Calculated properties

w-BN (space group P6_3mc), uniaxial strain ∥ [1-100]: +2% by GGA-PBEsol → energy relative to the unstrained cell 6.654 meV/atom, uniaxial stress, positive in tension 17.77 GPa
h-ScN (space group P63/mmc) by GGA-PBE (remark: without LO-TO splitting) → highest zone-center phonon 496 cm-1 [observed: ScN (Fm-3m): highest zone-centre phonon 340.7 cm⁻¹ (film, spectroscopic ellipsometry)]